We ran PET-MAD-S 1.6 (machine-learned potential) on Ti2HfCN2 (I4mm) and found that its mean atomic volume is 11 Å³ per atom.
We ran GGA-PBEsol on CuAu-ordered GaAlN2 (P-4m2) and found that its mean atomic volume is 11 Å³ per atom.
When palmierite-type O8P2Sr3 is calculated with WC, the mean atomic volume is 13 Å³ per atom. In the lab, it shows a volume of 12.76 Å³/atom (300 K, diffraction).
When RuNiSi2 (P4/mmm) (at 1.5 GPa) is calculated with PET-OMat-S (machine-learned potential), the mean atomic volume is 12 Å³ per atom.
We ran non-SCC DFTB (tight binding) on 19H-silicon carbide and found that its mean atomic volume is 11 Å³ per atom. In the lab, SiC (P3m1) shows a volume of 10.34 Å³/atom (diffraction).
When Hf2Si3Ti2V (Pm, No. 6) ((010) plane strained biaxially by -1.5%) is calculated with GGA-PBE, the mean atomic volume is 16 Å³ per atom.
When Al3InP4 (P-43m, No. 215) is calculated with SCAN, the mean atomic volume is 22 Å³ per atom.
When Mg2Hg2S3Se (P3m1) is calculated with GGA-PBE, the mean atomic volume is 26 Å³ per atom.
We ran PET-MAD-S 1.6 (machine-learned potential) on InN6Sc2Y3 (P3m1, No. 156) ((0001) plane strained biaxially by -1%) and found that its mean atomic volume is 13 Å³ per atom.
We ran PBE+D3(BJ) on CdSiN2 (P-6m2) (remark: doubtful) and found that its mean atomic volume is 14 Å³ per atom.
When AlSb (aluminum antimonide) is calculated with TPSS, the mean atomic volume is 30 Å³ per atom. When it is measured, the volume is 28.86 Å³/atom (diffraction).
We ran GGA-PBE on β-SrSi2 (I41/amd) and found that its mean atomic volume is 23 Å³ per atom. In experiments on it, the volume is 22.63 Å³/atom (diffraction).
When CNTaV (R3m, No. 160) is calculated with PET-MAD-S 1.6 (machine-learned potential), the mean atomic volume is 10 Å³ per atom.
When Al3In3N2Sb4 (P3m1, No. 156) is calculated with PET-MAD-S 1.6 (machine-learned potential), the mean atomic volume is 25 Å³ per atom.
We ran LAK on GeTi (F-43m, No. 216) and found that its mean atomic volume is 26 Å³ per atom.
When TiSn3S6Se2 (Cm) (-2.4% biaxial strain in the (001) plane) is calculated with GGA-PBEsol, the mean atomic volume is 22 Å³ per atom.